DFT results

At the PBEsol level, NiCo4Fe5 (R-3m, rhombohedral) (biaxially strained by +0.75% in the (0001) plane) shows a largest spin moment on one atom of 2.700 μB and a mean in-plane stress, positive in tension of 3.312 GPa.
At the PBE+D3(BJ) level, Co2Sr3O5Cl2 (I4/mmm, tetragonal) (under uniaxial strain of -1.5% in the [110] direction) (remark: doubtful) shows a largest spin moment on one atom of 1.232 μB.
According to PBE+U, RbFeTlF6 (Imma) has a largest spin moment on one atom of 4.400 μB.
According to PBE, V2RuAuO7 (C2, monoclinic) has a largest spin moment on one atom of 0.563 μB.
At the r2SCAN+rVV10 level, a sheet of MnSb2F12 (+1.5% uniaxial strain in its plane, at right angles to a shortest lattice vector) shows a largest spin moment on one atom of 4.258 μB.
According to PBE, MnSnSr2O6 (P-3m1, trigonal) (remark: not the ground state) has a largest spin moment on one atom of 2.838 μB.
According to LAK, CoCO3 (R-3c, rhombohedral) has a largest spin moment on one atom of 2.723 μB.
According to LDA+U, sarcopside-type Ni3P2O8 has a largest spin moment on one atom of 1.734 μB.
At the r2SCAN level, Ga3Mn2NaO8 (Pmna, orthorhombic) shows a largest spin moment on one atom of 3.770 μB.
According to PBE+U, Mn4Co3O6F6 (I-43m, cubic) has a largest spin moment on one atom of 4.390 μB.
At the r2SCAN level, KCoMnF6 (Imma) shows a largest spin moment on one atom of 3.820 μB.
According to PBE+U, Na5MnF8 (C2/m) has a largest spin moment on one atom of 3.830 μB.
According to r2SCAN, Al2PdTi (Fm-3m, cubic) (under 4.5 GPa) (remark: doubtful) has a largest spin moment on one atom of 1.403 μB.
At the PBE+U level, SnCoMgO4 (Pnma, orthorhombic) shows a largest spin moment on one atom of 2.720 μB.
According to r2SCAN, AgMnRhO4 (Imma) has a largest spin moment on one atom of 3.660 μB.
According to PBE+U, Pt4EuC (Pnma, orthorhombic) has a largest spin moment on one atom of 6.710 μB.
At the PBE level, Pd15Cr5C (P4/mmm, tetragonal) shows a largest spin moment on one atom of 3.410 μB.
According to PBE, FeMn2Mo3B (Fd-3m, cubic) has a largest spin moment on one atom of 0.980 μB.
According to PBE, Mn2LiS4 (Fd-3m, cubic) (under uniaxial strain of -0.75% in the [110] direction) has a largest spin moment on one atom of 2.451 μB, an energy relative to the unstrained cell of 0.211 meV/atom and a uniaxial stress, positive in tension of -0.541 GPa.
At the PBE level, pyrolusite (MnO2) (remark: not the ground state) shows a largest spin moment on one atom of 2.423 μB and an energy relative to the Fd-3m structure of -18.65 meV/atom. Experiment gives MnO2 (P42/mnm) an ordered moment of 2.34 μB (for Mn).
According to PBEsol, SnCo2CdO6 (R3, rhombohedral) (in the CdTi2SnO6 lattice) has a largest spin moment on one atom of 2.645 μB.
At the PBE+U level, Co2Rb2Cs4O5 (C2/m, monoclinic) shows a largest spin moment on one atom of 2.520 μB.
At the SCAN level, AlFeBi2O6 (R3, rhombohedral) shows a largest spin moment on one atom of 4.068 μB.
According to PBE, V2TiTaO8 (Cm, monoclinic) (biaxially strained by -3% in the (001) plane) has a largest spin moment on one atom of 1.540 μB.
According to PBE, a sheet of VTe2 has a largest spin moment on one atom of 0.908 μB.
At the r2SCAN level, CoBaF4 (Cmc2_1, orthorhombic) (biaxially strained by -0.5% in the (001) plane) shows a largest spin moment on one atom of 2.766 μB, an energy relative to the unstrained cell of 0.338 meV/atom and a mean in-plane stress, positive in tension of -0.469 GPa. Measurements on unstrained CoBaF4 (Cmc21) find an ordered moment of 3.4 μB (for Co, 4.7 K).
According to RPBE, Cr2YLaO6 (R3, rhombohedral) (under 7.5 GPa) has a largest spin moment on one atom of 2.597 μB.
According to PBE, In9Fe3Sc2 (Ama2, orthorhombic) has a largest spin moment on one atom of 2.090 μB.
According to PBE+U, Cu2EuP4 (Fddd, orthorhombic) has a largest spin moment on one atom of 6.730 μB.
At the PBE level, a sheet of GdYBr6 (+0.5% biaxial strain in its plane) shows a largest spin moment on one atom of 6.767 μB, an energy relative to the unstrained cell of 0.117 meV/atom and a mean in-plane stress, positive in tension of 0.099 N/m.
At the PBE+U level, FeBi2ScO6 (R3, rhombohedral) (biaxially strained by -0.5% in the (0001) plane) shows a largest spin moment on one atom of 4.233 μB.
According to PBEsol, Mo2VWO8 (Pmmm, orthorhombic) (remark: doubtful) has a largest spin moment on one atom of 0.007 μB.